Calculated properties

Crystal & Symmetry & Case & lab value & Functional & Remark & Result \\
\hline
Na3Sr3AsSb2 & P-62m & on the lattice of Na3Ba3AsSb2 & - & PET-OMat-S (machine-learned potential) & - & lowest ω$_{opt}$(Γ) (< 0 if imaginary) 58.25 cm-1 \\
orthorhombic PbSi$_{7}$ & No. 35 & - & - & GGA-PBEsol & - & Θ$_{D}$ (elastic) 354.7 K \\
BaCaOS & P63mc & - & - & r²SCAN & - & lowest ω$_{opt}$(Γ) (< 0 if imaginary) 50.07 cm-1; relative permittivity ε$_{r}$ (electronic contribution, averaged over directions) 3.671; direction-averaged n(0) 1.916; birefringence (n$_{e}$ − n$_{o}$) -0.009 \\
orthorhombic S (sulfur) & No. 67 & pressurized to 0.5 GPa & S (Fddd) at ambient pressure: highest zone-centre phonon 477 cm⁻¹ (the highest of the modes with A_g symmetry, below 20 K, by vibrational spectroscopy) & PET-OMat-S+D3(BJ) (machine-learned potential) & doubtful: it relaxed to a cell whose proportions differ from the given one's by over 8%; without LO-TO splitting & maximum zone-center phonon frequency (no LO-TO splitting) 737 cm-1 \\
Y4Te3 & R-3m & - & - & PET-OMAD-S (machine-learned potential) & - & elastic stiffness constant C$_{44}$ 42.86 GPa; Voigt-Reuss-Hill Poisson ratio ν$_{VRH}$ 0.306; longitudinal wave velocity of the polycrystalline aggregate 3.952 km/s; v$_{t}$ (polycrystal) 2.090 km/s; Θ$_{D}$ (elastic) 225.7 K \\
2H beta-CuCNS & - & - & CuCNS (rhombohedral beta-CuCNS, R3m): smallest direct gap 3.84 eV (film, UV-vis absorption) & DFT-LDA & - & computed min. direct gap 2.305 eV \\
tetragonal ordered BaZr$_{0.5}$Ti$_{0.5}$N$_{2}$ & No. 82 & - & - & mBJ & - & orientationally averaged effective hole mass (harmonic average) 0.878 m_e \\
In3Ga2As4P & Cm & - & - & HSEsol & - & CBM effective mass 0.05 m_e \\